Computed values

Mg2PbHg4Se7 in R3m, at 1 GPa; SG4; volume per atom: 29 Å^3/atom
Li₁₀Zn₄O₉ in P4₂/nmc, +1.5% biaxial strain in the (001) plane; rigid-ion Morse (force field); volume per atom: 10 Å^3/atom
Ti₃TaAl₂N₂ in P3̄m1, -1.5% uniaxial strain along [11-20]; DFT-r2SCAN; volume per atom: 13 Å^3/atom
In2S3 in R-3c, -0.5% uniaxial strain along [11-20]; DFT-r2SCAN; volume per atom: 22 Å^3/atom [lab value: unstrained In2S3 (R-3c): volume 21.83 Å³/atom (diffraction)]
M-fergusonite LuNbO₄; MACE-MPA-0+D3(BJ) (machine-learned potential); volume per atom: 12 Å^3/atom
inverse perovskite Sc₃InN, at 4.5 GPa; DFT-r2SCAN; volume per atom: 17 Å^3/atom [lab value: Sc3InN (Pm-3m) at ambient pressure: volume 17.60 Å³/atom (diffraction)]
Sc₂S₂Te in Immm; DFT-HSE06; volume per atom: 25 Å^3/atom
Fe₂Co₇Pt₃ in Cm; EAM (force field); volume per atom: 12 Å^3/atom